Relaxed structures from a DFT study of Hf on Pb's site in PbZrO3 (Pbam)

They can include metastable forms and reference structures, such as a clean host or a free molecule. Learned potentials proposed many of the starting structures, and made any amorphous part.

A periodic cell (HfO48Pb15Zr16), relaxed in r2SCAN with forces of up to 0.11 eV/Å left:
80
Lattice="-5.9157 0 8.2202 5.9157 0 8.2202 0 11.8259 0" pbc="T T T"
O 0.417 2.602 1.383
O -0.092 8.968 1.638
O 0.084 5.927 1.995
Zr -1.367 7.341 2.084
O -0.041 0.004 2.467
Pb 1.827 7.365 4.032
O -1.37 1.845 4.115
O 1.457 4.138 4.064
O -1.627 7.757 4.088
O 1.399 10.04 4.094
Pb -1.297 10.469 4.242
Pb 1.103 1.416 4.266
Pb -1.696 4.349 4.502
O -0.044 0.035 5.829
O 2.891 5.992 5.849
O -3.122 6.099 5.817
O -2.789 11.655 5.861
O 2.863 0.044 5.98
Zr 4.25 1.485 6.08
Zr 1.445 4.472 6.118
O -0.162 5.825 6.108
Zr -1.488 7.438 6.137
Zr -1.691 1.536 6.219
Zr 1.516 10.308 6.151
Zr -4.406 10.389 6.181
Zr -4.438 4.32 6.25
O 0.168 2.803 6.353
O 3.039 3.08 6.395
O -0.205 9.039 6.351
O 2.874 8.835 6.474
O -3.09 8.867 6.539
O -3.566 2.247 6.932
Hf -5.119 1.4 7.899
Pb -1.577 4.473 7.997
Pb 4.235 4.368 8.127
O 4.639 1.097 8.194
O -1.201 1.181 8.218
Pb 1.197 1.528 8.167
O -3.999 4.827 8.208
O 1.687 4.753 8.22
O -1.721 7.033 8.221
O 4.159 7.104 8.21
Pb -4.237 7.359 8.21
Pb 4.467 10.121 8.242
Pb -1.254 10.353 8.151
O 1.177 10.684 8.225
O -4.58 11.23 8.242
Pb 1.828 7.336 8.297
O 2.907 8.898 9.944
O 3.186 3.106 9.987
O 0.247 2.782 10.114
O -3.114 8.787 10.069
O -2.676 3.184 10.223
Zr -4.457 4.358 10.22
Zr -1.429 7.347 10.238
O -0.201 9.027 10.167
Zr -1.555 1.484 10.257
Zr 4.382 1.462 10.273
Zr 1.516 4.402 10.291
Zr -4.431 10.409 10.271
Zr 1.532 10.362 10.271
O 2.907 0.085 10.436
O 2.793 6.12 10.488
O -2.886 11.784 10.508
O -0.015 0.014 10.601
O -0.053 5.843 10.568
O -2.982 5.944 10.677
Pb -1.653 4.45 12.107
Pb -1.286 10.267 12.061
Pb 1.185 1.398 12.204
O -1.271 1.812 12.337
Pb 1.724 7.248 12.311
O -1.649 7.761 12.341
O 1.606 4.072 12.396
O 1.303 10.164 12.374
O 0.184 0.331 14.314
O 0.011 5.867 14.303
Zr -1.383 7.356 14.376
O -0.108 9.005 14.744
O -0.08 2.943 14.906

A periodic cell (HfO48Pb15Zr16), relaxed in r2SCAN with forces of up to 0.10 eV/Å left:
80
Lattice="-5.9157 0 8.2202 5.9157 0 8.2202 0 11.8259 0" pbc="T T T"
O -0.056 2.941 1.536
O -0.088 9.007 1.707
O 0.211 0.329 2.129
O 0.034 5.867 2.148
Zr -1.363 7.354 2.067
O 1.63 4.059 4.046
O -1.242 1.807 4.104
Pb 1.74 7.247 4.136
O -1.632 7.765 4.102
O 1.323 10.154 4.068
Pb 1.213 1.406 4.232
Pb -1.648 4.438 4.331
Pb -1.252 10.262 4.374
O 0.019 0.015 5.842
O -2.957 5.934 5.769
O -0.02 5.853 5.868
O 2.827 6.107 5.941
O -2.854 11.773 5.94
O 2.947 0.07 5.998
Zr -1.527 1.48 6.187
Zr 4.41 1.464 6.171
O -2.665 3.166 6.206
Zr -4.433 4.352 6.228
Zr 1.533 4.405 6.151
Zr -1.405 7.34 6.205
Zr -4.403 10.405 6.171
Zr 1.558 10.364 6.17
O 0.265 2.785 6.335
O -0.184 9.028 6.277
O 3.205 3.098 6.449
O -3.103 8.77 6.378
O 2.925 8.887 6.5
O 4.664 1.092 8.249
O -1.176 1.171 8.225
O 1.717 4.747 8.22
O -3.986 4.822 8.236
O -1.701 7.03 8.22
O 4.183 7.094 8.233
Pb -4.215 7.358 8.221
Pb 1.852 7.352 8.158
Pb 4.492 10.124 8.205
O 1.203 10.679 8.215
O -4.556 11.229 8.201
Pb 1.222 1.536 8.268
Pb 4.248 4.371 8.307
Pb -1.222 10.342 8.281
Hf -5.093 1.401 8.546
Pb -1.548 4.473 8.475
O -3.536 2.241 9.515
O -3.067 8.862 9.907
O 2.895 8.83 9.959
O 0.191 2.8 10.076
O 3.063 3.079 10.055
O -0.174 9.027 10.085
Zr -1.663 1.529 10.225
Zr -4.424 4.326 10.196
Zr 1.466 4.473 10.324
O -0.148 5.814 10.32
Zr -1.47 7.441 10.306
Zr 1.537 10.309 10.293
Zr -4.38 10.387 10.26
Zr 4.274 1.484 10.361
O 2.894 0.036 10.458
O -0.018 0.029 10.62
O 2.911 5.992 10.592
O -3.1 6.094 10.633
O -2.766 11.653 10.596
Pb -1.674 4.355 11.944
Pb 1.127 1.413 12.181
Pb -1.277 10.467 12.212
O -1.337 1.847 12.327
O 1.432 10.029 12.348
O 1.475 4.141 12.377
Pb 1.844 7.367 12.424
O -1.595 7.756 12.355
O -0.009 0.002 13.966
O 0.109 5.926 14.445
Zr -1.346 7.339 14.36
O -0.072 8.969 14.805
O 0.433 2.598 15.057

A periodic cell (HfO48Pb15Zr16), relaxed in r2SCAN with forces of up to 0.11 eV/Å left:
80
Lattice="-5.9157 0 8.2202 5.9157 0 8.2202 0 11.8259 0" pbc="T T T"
O 0.21 2.759 1.742
O -0.179 8.973 1.952
Zr 1.361 4.516 2.079
Zr -1.477 7.415 2.059
O -0.052 5.886 2.244
O 0.063 11.81 2.433
Pb -1.771 4.671 4.043
Pb 1.69 7.744 4.009
Pb 1.154 1.473 4.096
O -1.295 1.813 4.11
O 1.616 4.066 4.082
O -1.765 7.415 4.12
O 1.451 10.062 4.064
Pb -1.145 10.389 4.163
O 0.121 0.03 5.787
O -2.666 11.581 5.885
O 3.055 5.707 6.013
O 0.038 5.97 6.045
Zr 1.373 4.464 6.133
O -2.804 5.598 6.1
Zr 1.583 10.383 6.14
O 3.113 11.712 6.135
Zr -1.533 1.437 6.201
Zr 4.395 1.489 6.175
Zr -1.447 7.397 6.187
O -3.211 8.672 6.214
O -0.216 9.031 6.205
O 2.686 8.615 6.25
Zr -4.33 10.54 6.328
O 0.045 2.875 6.451
O 3.001 2.916 6.47
O -3.117 2.583 6.768
O -4.274 0.048 8.219
O -1.087 0.938 8.219
O 4.981 1.199 8.218
Pb 1.253 1.639 8.214
Hf -4.717 2.026 8.218
O -4.414 4.351 8.217
Pb -1.897 4.428 8.221
Pb 4.012 4.49 8.203
O 1.653 4.716 8.218
O 4.108 7.16 8.217
O -1.668 7.303 8.217
Pb 1.678 7.44 8.216
Pb -4.375 7.885 8.216
Pb -1.17 10.297 8.212
Pb 4.79 10.366 8.217
O 1.199 10.458 8.217
O -3.115 2.582 9.662
O 0.051 2.867 9.994
O 3.009 2.925 9.973
Zr -4.332 10.542 10.104
Zr -1.535 1.435 10.234
Zr -1.447 7.401 10.244
O 2.692 8.624 10.178
O -3.205 8.678 10.225
O -0.205 9.019 10.235
Zr 4.393 1.49 10.259
Zr 1.374 4.465 10.296
O -2.81 5.598 10.326
Zr 1.581 10.384 10.294
O 3.106 11.721 10.293
O 3.044 5.722 10.437
O 0.024 5.956 10.394
O -2.68 11.591 10.569
O 0.111 0.022 10.653
Pb 1.148 1.481 12.332
O -1.294 1.814 12.327
O -1.769 7.39 12.315
Pb -1.146 10.393 12.275
O 1.621 4.062 12.353
Pb -1.757 4.691 12.377
Pb 1.695 7.745 12.42
O 1.462 10.065 12.373
O 0.062 11.808 14.002
O -0.047 5.887 14.191
Zr 1.367 4.515 14.356
Zr -1.477 7.414 14.376
O -0.183 8.972 14.48
O 0.209 2.76 14.692

A periodic cell (HfO96Pb31Zr32, charge +2), relaxed in r2SCAN:
160
Lattice="0 11.8259 -8.2202 0 -11.8259 -8.2202 -11.8314 0 -8.2202" pbc="T T T"
O -8.829 -0.007 -22.308
O -10.471 -1.851 -20.587
O -10.312 4.051 -20.593
Pb -10.602 1.393 -20.513
O -11.788 0.016 -18.89
O -5.916 0.01 -18.878
O -8.852 -0.044 -18.676
O -11.762 -5.884 -18.611
O -11.799 5.968 -18.643
Zr -10.419 -7.376 -18.492
Zr -10.289 -1.496 -18.509
Zr -7.453 1.469 -18.493
Zr -10.418 4.432 -18.522
O -9.142 -3.217 -18.326
O -8.742 3.061 -18.264
O -6.118 -2.851 -18.215
O -11.685 2.841 -18.237
O -5.79 2.867 -18.214
Pb -7.629 -7.285 -16.411
O -10.009 -6.963 -16.441
O -7.739 -4.787 -16.43
Pb -10.114 -4.426 -16.41
Pb -7.115 -1.528 -16.44
O -10.637 -1.233 -16.449
O -4.771 -1.095 -16.435
O -7.112 1.141 -16.426
Pb -10.643 1.55 -16.441
Pb -4.72 1.519 -16.445
Pb -7.696 4.357 -16.446
O -10.094 4.733 -16.437
O -7.695 7.056 -16.442
Pb -10.148 7.405 -16.44
O -11.336 -9.266 -15.074
O -3.06 -2.989 -14.732
O -6.049 -2.874 -14.659
O -9.059 -3.087 -14.598
O -11.629 2.797 -14.618
O -5.714 2.819 -14.582
O -8.688 3.09 -14.617
O -2.659 3.138 -14.62
O -9.11 8.74 -14.604
O -8.561 -8.636 -14.527
Zr -7.447 -10.357 -14.388
Zr -10.398 -7.461 -14.44
Zr -4.51 -7.373 -14.401
Zr -7.359 -4.416 -14.359
Zr -10.283 -1.464 -14.39
Zr -4.404 -1.453 -14.366
Zr -1.497 1.439 -14.422
Zr -7.454 1.466 -14.361
Zr -4.473 4.449 -14.406
Zr -10.424 4.453 -14.367
Zr -7.344 7.388 -14.415
Zr -10.329 10.445 -14.437
O -6.069 -6.034 -14.311
O -2.96 0.055 -14.275
O -8.891 0.012 -14.22
O -5.924 5.904 -14.214
O -8.961 -5.905 -14.01
O -2.998 -5.866 -14.036
O -5.908 0.034 -13.979
O -8.874 5.88 -14.043
O -2.982 5.957 -13.992
O -0.024 -0.033 -13.929
Pb -10.631 1.445 -12.487
Pb -7.639 4.524 -12.472
Pb -4.779 -10.348 -12.396
Pb -7.696 -7.421 -12.433
Pb -1.837 -7.324 -12.429
O -1.618 -4.082 -12.355
O -1.246 1.893 -12.385
Pb -10.048 7.553 -12.442
Pb -7.13 10.407 -12.385
O -7.205 -9.965 -12.322
O -4.328 -7.7 -12.341
Pb -10.06 -4.551 -12.346
O -7.591 -4.08 -12.326
O -4.53 -1.816 -12.334
O -10.572 -1.665 -12.28
Pb -4.782 1.466 -12.348
O -7.353 1.853 -12.271
O -10.209 4.002 -12.285
O -4.29 4.114 -12.336
Pb -1.8 4.434 -12.324
Pb -4.16 7.351 -12.319
O -7.6 7.668 -12.329
O -4.555 9.97 -12.319
Pb -4.11 -4.424 -12.237
Pb -7.147 -1.46 -12.195
Pb -1.209 -1.436 -12.244
O -8.906 -5.902 -10.67
O -2.922 -5.929 -10.654
O -5.859 0.073 -10.617
O -2.939 5.934 -10.62
O -8.635 -0.254 -10.5
O -2.873 -0.062 -10.484
O -8.684 5.606 -10.532
Zr -1.638 -10.35 -10.367
O -5.881 -5.834 -10.417
O -11.547 0.4 -10.383
O -5.834 6 -10.43
Zr -4.527 -7.376 -10.284
Zr -7.372 -4.45 -10.272
Zr -1.404 -4.442 -10.293
Zr -10.324 -1.436 -10.256
Zr -4.373 -1.449 -10.281
Zr -1.531 1.497 -10.319
Zr -4.526 4.441 -10.293
Zr -7.36 7.358 -10.292
Zr -1.419 7.396 -10.268
Zr -4.422 10.353 -10.298
Zr -7.519 1.431 -10.241
O -3.195 -3.144 -10.091
O -6.176 -2.754 -10.121
O -0.25 -2.759 -10.11
O -2.83 3.061 -10.087
O -2.851 -8.768 -10.032
O -5.914 2.924 -9.998
O -9.116 -3.061 -9.945
O -3.119 8.774 -9.934
O -0.188 9.104 -9.908
O -0.012 -8.865 -9.8
O -9.269 2.433 -9.575
Hf -10.92 1.501 -8.63
O -1.163 -10.724 -8.268
Pb -1.725 -7.445 -8.31
Pb -7.172 -1.522 -8.264
O -1.218 1.145 -8.259
Pb -4.734 1.534 -8.272
Pb -1.76 4.419 -8.256
O -4.15 -7.026 -8.225
O -1.752 -4.708 -8.228
Pb -4.165 -4.377 -8.223
Pb -1.215 -1.494 -8.208
O -4.734 -1.18 -8.226
O -10.469 -0.551 -8.206
O -7.073 1.055 -8.19
O -4.152 4.74 -8.235
O -1.764 7.014 -8.223
Pb -4.194 7.439 -8.235
Pb -1.473 10.252 -8.225
O -0.12 9.006 -6.589
O -3.122 -3.08 -6.385
O -6.112 -2.826 -6.37
O -5.659 2.75 -6.395
O -2.74 3.14 -6.368
O -0.236 -2.788 -6.269
Zr -1.432 -4.505 -6.173
Zr -4.393 -1.49 -6.166
Zr -1.56 1.468 -6.201
Zr -1.418 7.422 -6.191
O -0.065 -6.037 -6.051
O -2.969 -0.004 -6.043
O -0.028 5.905 -6.006
O -0.007 0.008 -5.919
O -5.914 -0.009 -5.733
Pb -1.209 -1.609 -4.331
O -1.607 -4.038 -4.094
O -1.299 1.777 -4.13
O -2.931 -0.056 -2.153

A periodic cell (HfO96Pb31Zr32), relaxed in r2SCAN:
160
Lattice="0 11.8259 -8.2202 0 -11.8259 -8.2202 -11.8314 0 -8.2202" pbc="T T T"
O -11.632 0.333 -22.504
O -8.696 -0.205 -22.296
O -10.571 -1.674 -20.583
O -10.223 4.036 -20.606
Pb -10.65 1.367 -20.439
O -5.923 0.016 -18.87
O -11.824 0.024 -18.788
O -8.882 0.005 -18.661
Zr -10.271 -1.477 -18.462
Zr -7.441 1.49 -18.511
Zr -10.362 4.426 -18.531
O -9.06 -3.091 -18.256
O -6.038 -2.891 -18.175
O -11.651 2.818 -18.241
O -5.748 2.848 -18.234
O -8.759 3.029 -18.167
O -11.391 -9.256 -17.833
Pb -10.601 1.573 -16.456
Pb -10.093 7.393 -16.506
O -9.94 -7.001 -16.418
O -7.701 -4.828 -16.431
Pb -7.113 -1.53 -16.434
O -10.665 -1.176 -16.429
O -4.739 -1.089 -16.44
O -7.115 1.137 -16.441
O -1.274 1.097 -16.408
Pb -4.72 1.507 -16.441
Pb -7.687 4.352 -16.415
O -10.099 4.72 -16.424
O -7.675 7.027 -16.416
Pb -10.05 -4.486 -16.328
Pb -7.511 -7.352 -16.193
Hf -11.025 -10.419 -16.116
O -9.445 -9.611 -15.183
O -3.056 -2.994 -14.775
O -8.96 -2.99 -14.675
O -6.027 -2.898 -14.692
O -5.775 2.851 -14.653
O -9.069 8.795 -14.727
O -11.638 2.798 -14.627
O -8.701 3.101 -14.593
O -2.864 3.073 -14.629
Zr -7.591 -10.33 -14.456
Zr -10.376 -7.509 -14.447
Zr -4.434 -7.356 -14.376
Zr -10.277 -1.471 -14.357
Zr -4.42 -1.477 -14.355
Zr -7.448 1.471 -14.38
Zr -10.423 4.438 -14.351
Zr -4.526 4.451 -14.373
Zr -7.376 7.386 -14.369
Zr -10.325 10.371 -14.398
O -11.822 -5.994 -14.289
O -6.049 -6.031 -14.329
Zr -7.353 -4.406 -14.34
Zr -1.666 1.482 -14.286
O -2.966 -0.038 -14.243
O -8.935 0.066 -14.186
O -5.915 5.962 -14.205
O -3.009 -5.82 -14.056
O -9.041 -5.732 -14.058
O -5.952 -0.025 -14.019
O -8.929 5.936 -13.959
O -2.959 5.928 -14.015
Pb -7.621 -7.512 -12.747
Pb -4.805 -10.364 -12.453
Pb -7.185 10.445 -12.462
O -7.323 -10.015 -12.371
Pb -10.606 1.404 -12.354
Pb -4.13 7.36 -12.383
O -4.283 -7.671 -12.319
Pb -1.778 -7.414 -12.304
Pb -10.081 -4.528 -12.332
O -7.572 -4.063 -12.305
O -1.605 -4.051 -12.33
O -4.571 -1.863 -12.327
O -10.457 -1.803 -12.293
Pb -4.784 1.498 -12.256
O -7.189 1.843 -12.332
O -1.301 1.796 -12.311
O -10.332 4.039 -12.276
O -4.319 4.108 -12.325
Pb -10.041 7.285 -12.272
O -7.603 7.761 -12.321
O -4.53 9.999 -12.323
Pb -4.126 -4.447 -12.184
Pb -7.132 -1.413 -12.229
Pb -7.676 4.423 -12.238
Pb -1.788 4.477 -12.224
Pb -1.209 -1.599 -12.096
O -5.91 -0.014 -10.673
O -8.938 5.919 -10.68
O -2.936 -5.884 -10.638
O -2.989 5.961 -10.638
O -9.02 -5.766 -10.526
O -8.844 0.03 -10.531
O -5.958 5.891 -10.5
O -0.012 -6.024 -10.364
O -2.937 -0.035 -10.415
O -0.084 5.818 -10.439
Zr -1.547 -10.396 -10.266
Zr -4.504 -7.376 -10.26
O -5.791 -5.772 -10.33
Zr -7.347 -4.465 -10.26
Zr -4.395 -1.482 -10.254
Zr -7.445 1.492 -10.256
Zr -4.514 4.458 -10.263
Zr -7.348 7.388 -10.28
Zr -1.398 7.39 -10.26
Zr -4.423 10.371 -10.305
Zr -1.386 -4.525 -10.248
Zr -10.307 -1.413 -10.248
Zr -1.544 1.468 -10.231
O -8.583 3.161 -10.173
Zr -10.338 4.342 -10.202
O -2.689 -8.679 -10.064
O -3.167 -3.133 -10.106
O -0.254 -2.764 -10.141
O -5.634 2.743 -10.087
O -2.72 3.149 -10.111
O -6.131 -2.8 -10.026
O -8.997 -2.939 -9.862
O -3.051 8.824 -9.921
O -0.098 8.982 -9.886
O -4.151 -7.024 -8.21
O -1.739 -4.694 -8.215
Pb -4.175 -4.41 -8.217
Pb -7.187 -1.565 -8.2
Pb -1.201 -1.535 -8.168
O -4.688 -1.154 -8.21
O -10.522 -0.614 -8.227
O -1.236 1.143 -8.185
O -7.049 1.166 -8.226
Pb -1.692 4.424 -8.243
O -4.12 4.717 -8.222
O -1.736 6.997 -8.216
Pb -4.167 7.474 -8.218
Pb -1.458 10.217 -8.216
Pb -1.719 -7.46 -8.136
Pb -4.706 1.504 -8.148
O -0.062 -8.9 -6.665
O -0.169 9.067 -6.509
O -3.118 -3.087 -6.358
O -6.126 -2.805 -6.371
O -0.156 -2.832 -6.344
O -5.705 2.8 -6.344
O -2.75 3.124 -6.329
Zr -4.374 -1.478 -6.152
Zr -1.422 7.394 -6.161
Zr -1.383 -4.49 -6.142
Zr -1.522 1.49 -6.131
O -2.967 0.029 -5.953
O -0.029 5.91 -6.002
O -5.92 0.03 -5.812
O -0.032 -0.019 -5.759
Pb -1.175 -1.468 -4.153
O -1.576 -4.101 -4.087
O -1.265 1.914 -4.06
O -0.05 -0.021 -2.47
O -2.969 0.026 -2.186

A periodic cell (HfO96Pb31Zr32, charge +1, atomic moments summing to 0.5 μB), relaxed in r2SCAN:
160
Lattice="0 11.8259 -8.2202 0 -11.8259 -8.2202 -11.8314 0 -8.2202" pbc="T T T"
O -11.588 0.37 -22.504
O -10.558 -1.66 -20.59
O -10.213 4.011 -20.613
Pb -10.639 1.411 -20.414
O -5.913 0.024 -18.89
O -11.824 0.025 -18.765
O -8.878 0.012 -18.656
Zr -10.272 -1.462 -18.474
Zr -7.439 1.484 -18.512
Zr -10.379 4.438 -18.522
Zr -10.363 -7.468 -18.439
O -11.637 2.813 -18.262
O -5.734 2.842 -18.256
O -9.047 -3.078 -18.237
O -6.031 -2.887 -18.187
O -8.717 3.069 -18.234
O -11.351 -9.256 -17.825
Pb -10.619 1.562 -16.453
Pb -10.109 7.426 -16.474
Pb -7.567 -7.311 -16.417
O -9.944 -6.984 -16.419
O -7.711 -4.842 -16.441
Pb -10.066 -4.437 -16.399
Pb -7.115 -1.514 -16.437
O -10.659 -1.18 -16.433
O -4.751 -1.076 -16.444
O -7.112 1.15 -16.446
O -1.22 1.11 -16.403
Pb -4.711 1.514 -16.432
Pb -7.67 4.361 -16.432
O -10.09 4.724 -16.442
O -7.683 7.021 -16.429
Hf -10.971 -10.378 -16.082
O -9.363 -9.514 -15.158
O -3.061 -2.997 -14.782
O -9.005 -3.048 -14.673
O -6.052 -2.872 -14.689
O -5.772 2.86 -14.659
O -9.08 8.794 -14.737
O -11.649 2.819 -14.638
O -8.702 3.107 -14.596
O -2.857 3.072 -14.63
Zr -7.553 -10.349 -14.448
Zr -10.421 -7.437 -14.425
Zr -4.483 -7.359 -14.375
Zr -7.348 -4.419 -14.354
Zr -10.277 -1.478 -14.359
Zr -4.413 -1.472 -14.361
Zr -7.447 1.482 -14.384
Zr -10.415 4.438 -14.361
Zr -4.525 4.458 -14.374
Zr -7.374 7.386 -14.383
Zr -10.322 10.389 -14.401
O -11.825 -5.965 -14.266
O -2.955 -0.03 -14.267
Zr -1.649 1.487 -14.291
O -6.012 -5.983 -14.244
O -8.905 0.042 -14.203
O -5.915 5.967 -14.22
O -8.658 11.606 -14.117
O -8.969 -5.838 -14.02
O -2.998 -5.834 -14.049
O -5.931 0.003 -14.013
O -8.931 5.946 -13.969
O -2.949 5.921 -14.008
Pb -7.627 -7.448 -12.549
Pb -7.167 10.425 -12.47
Pb -4.79 -10.355 -12.41
O -7.322 -9.997 -12.376
Pb -10.598 1.39 -12.358
Pb -4.118 7.391 -12.398
O -4.3 -7.687 -12.32
Pb -1.787 -7.413 -12.331
Pb -10.055 -4.499 -12.332
O -7.573 -4.057 -12.319
O -1.607 -4.04 -12.342
O -10.441 -1.8 -12.296
O -4.563 -1.845 -12.337
Pb -7.123 -1.422 -12.251
Pb -4.779 1.484 -12.271
O -1.294 1.794 -12.313
O -7.193 1.867 -12.332
O -10.316 4.048 -12.279
O -4.324 4.122 -12.322
Pb -7.675 4.425 -12.254
Pb -10.052 7.277 -12.297
O -7.596 7.754 -12.326
O -4.521 9.997 -12.322
Pb -4.137 -4.462 -12.234
Pb -1.803 4.5 -12.229
Pb -1.204 -1.604 -12.103
O -2.955 -5.873 -10.658
O -5.909 0 -10.685
O -8.954 5.935 -10.664
O -8.96 -5.827 -10.613
O -2.997 5.973 -10.625
O -8.848 0.042 -10.543
O -0.057 5.855 -10.469
O -0.032 -6.03 -10.369
O -5.834 -5.818 -10.376
O -2.942 -0.021 -10.412
O -6.028 5.828 -10.403
Zr -1.52 -10.386 -10.254
Zr -4.491 -7.376 -10.257
Zr -1.405 -4.516 -10.256
Zr -7.347 -4.45 -10.264
Zr -4.391 -1.48 -10.264
Zr -7.44 1.488 -10.263
Zr -4.504 4.455 -10.264
Zr -7.349 7.41 -10.295
Zr -1.394 7.407 -10.26
Zr -4.412 10.384 -10.301
O -0.244 -2.768 -10.161
Zr -10.308 -1.404 -10.248
Zr -1.55 1.473 -10.239
O -2.675 -8.675 -10.052
O -3.149 -3.11 -10.095
O -5.648 2.761 -10.051
O -8.541 3.21 -10.133
O -2.726 3.15 -10.093
O -6.121 -2.802 -10.047
O -9.019 -2.969 -9.893
O -3.046 8.838 -9.913
O -0.099 8.994 -9.875
O -4.15 -7.015 -8.212
O -1.743 -4.694 -8.217
Pb -4.176 -4.388 -8.227
Pb -7.183 -1.544 -8.193
Pb -1.195 -1.508 -8.198
O -4.697 -1.167 -8.212
O -10.496 -0.578 -8.232
O -7.049 1.117 -8.235
O -1.222 1.154 -8.185
Pb -4.708 1.521 -8.166
Pb -1.722 4.424 -8.216
O -4.142 4.723 -8.211
O -1.738 6.995 -8.222
Pb -4.165 7.472 -8.233
Pb -1.455 10.241 -8.219
Pb -1.728 -7.449 -8.137
O -0.041 -8.876 -6.655
O -0.163 9.08 -6.52
O -3.147 -3.111 -6.354
O -5.76 2.819 -6.372
O -6.142 -2.788 -6.349
O -0.18 -2.807 -6.338
O -2.77 3.115 -6.325
Zr -4.371 -1.463 -6.156
Zr -1.419 7.399 -6.17
Zr -1.402 -4.453 -6.148
Zr -1.52 1.499 -6.125
O -2.932 0.002 -5.95
O -0.014 5.923 -6.001
O -5.896 0.037 -5.807
O -0.005 -0.001 -5.763
Pb -1.182 -1.438 -4.165
O -1.61 -4.09 -4.087
O -1.257 1.912 -4.058
O -0.044 -0.022 -2.492
O -2.959 0.043 -2.175

A periodic cell (HfO48Pb15Zr16, charge +2), relaxed in HSE06:
80
Lattice="-5.9157 0 8.2202 5.9157 0 8.2202 0 11.8259 0" pbc="T T T"
O 0.479 2.577 1.379
O -0.092 8.97 1.671
Zr -1.362 7.379 2.011
O -0.094 5.77 2.09
O -0.029 11.823 2.511
Pb -1.767 4.519 3.945
Pb 1.122 1.365 4.12
O -1.366 1.848 4.115
O 1.505 4.122 4.055
O -1.634 7.62 4.09
O 1.381 10.045 4.086
Pb 1.809 7.349 4.224
Pb -1.187 10.355 4.252
O 0.061 0.056 5.827
O 2.986 5.887 5.83
O -2.779 5.644 5.935
O -2.699 11.551 6.003
O 3.034 11.737 6.012
Zr 4.283 1.475 6.073
Zr 1.369 4.431 6.112
O 0.114 6.046 6.059
Zr -1.446 7.352 6.146
Zr 1.558 10.331 6.137
Zr -1.6 1.44 6.177
Zr -4.369 10.372 6.158
O 2.734 8.668 6.339
O -0.254 9.051 6.284
O -0.036 2.941 6.427
O 2.994 3 6.354
O -3.193 8.693 6.425
O -3.343 2.428 6.812
Hf -5 1.5 7.802
Pb 4.127 4.386 8.122
O -1.171 1.094 8.222
O 4.751 1.119 8.164
Pb 1.145 1.573 8.161
Pb -1.741 4.528 8.211
O 1.717 4.713 8.21
O -4.08 4.815 8.209
O -1.724 7.059 8.227
O 4.118 7.139 8.207
Pb 1.766 7.381 8.156
Pb -1.215 10.31 8.155
Pb 4.67 10.297 8.218
O 1.214 10.552 8.206
O -4.667 11.19 8.238
Pb -4.169 7.437 8.259
O -3.083 8.839 9.981
O 0.27 2.761 10.065
O 3.274 3.146 10.067
Zr 4.412 1.441 10.246
O -2.657 3.175 10.152
Zr -4.484 4.372 10.197
O 2.785 8.734 10.174
O -0.169 8.995 10.218
Zr 1.559 10.395 10.236
O 2.958 0.06 10.323
Zr -1.535 1.472 10.25
Zr 1.43 4.446 10.265
Zr -1.445 7.379 10.273
Zr -4.383 10.415 10.275
O -0.064 5.842 10.412
O -2.921 0.011 10.509
O -2.994 5.923 10.607
O 2.918 5.939 10.593
O 0.012 11.807 10.574
Pb 1.844 7.518 12.111
Pb -1.193 10.273 12.066
Pb 1.188 1.478 12.183
Pb -1.834 4.463 12.183
O -1.238 1.778 12.323
O -1.635 7.726 12.342
O 1.642 4.053 12.368
O 1.34 10.148 12.372
O 0.298 0.375 14.277
O 0.064 5.961 14.3
Zr 1.399 4.48 14.388
Zr -1.387 7.397 14.374
O -0.179 9.093 14.711
O -0.003 2.955 14.843

A periodic cell (HfO48Pb15Zr16, charge +1, net moment 1 μB), relaxed in HSE06:
80
Lattice="-5.9157 0 8.2202 5.9157 0 8.2202 0 11.8259 0" pbc="T T T"
O -0.027 2.953 1.572
O -0.13 9.04 1.714
Zr 1.404 4.416 2.008
O 0.247 0.358 2.143
O 0.018 5.892 2.142
Zr -1.384 7.378 2.056
O 1.637 4.054 4.039
O -1.248 1.791 4.11
Pb 1.85 7.287 4.143
O -1.636 7.742 4.096
O 1.322 10.182 4.065
Pb 1.184 1.436 4.246
Pb -1.779 4.436 4.271
Pb -1.184 10.259 4.378
O -2.973 5.943 5.795
O 2.895 6.01 5.848
O 0.015 0.007 5.863
O 2.962 0.055 6.048
O -0.038 5.841 5.962
O -2.891 11.819 5.957
Zr 4.409 1.444 6.184
Zr -1.527 1.473 6.181
Zr -4.467 4.372 6.234
Zr 1.495 4.429 6.151
Zr -1.403 7.355 6.176
O -0.182 9.022 6.249
Zr -4.383 10.418 6.153
Zr 1.577 10.371 6.177
O -2.636 3.196 6.274
O 0.269 2.785 6.351
O 3.233 3.111 6.383
O -3.091 8.809 6.424
O 2.872 8.825 6.438
O -1.161 1.159 8.22
O 1.723 4.701 8.217
O -3.999 4.812 8.245
O -1.703 7.026 8.208
O 4.154 7.098 8.227
Pb -4.161 7.432 8.191
Pb 1.842 7.435 8.205
Pb 4.612 10.192 8.197
O 1.205 10.609 8.215
O -4.624 11.2 8.201
O 4.7 1.129 8.254
Pb 1.18 1.566 8.258
Pb 4.162 4.365 8.286
Pb -1.666 4.487 8.258
Pb -1.194 10.325 8.269
Hf -5.043 1.446 8.583
O -3.441 2.313 9.536
O -3.119 8.807 9.938
O 2.828 8.761 9.998
O 0.122 2.837 10.063
O 3.049 3.057 10.089
O -0.2 9.033 10.107
Zr -1.634 1.481 10.229
Zr 1.413 4.457 10.312
Zr -1.437 7.4 10.292
Zr 1.555 10.327 10.291
Zr -4.366 10.387 10.271
Zr 4.279 1.48 10.355
O -0.065 5.887 10.39
O 2.954 11.813 10.428
O -2.733 11.615 10.519
O 0.016 0.03 10.608
O -3.027 5.998 10.64
O 2.928 5.952 10.607
Pb -1.717 4.369 12.122
Pb 1.104 1.4 12.217
Pb -1.215 10.417 12.193
O -1.335 1.841 12.322
Pb 1.852 7.345 12.344
O 1.413 10.048 12.344
O 1.51 4.137 12.388
O -1.605 7.721 12.351
O -0.016 -0.001 13.945
O 0.027 5.86 14.408
Zr -1.353 7.351 14.38
O -0.078 8.97 14.785
O 0.461 2.605 15.052
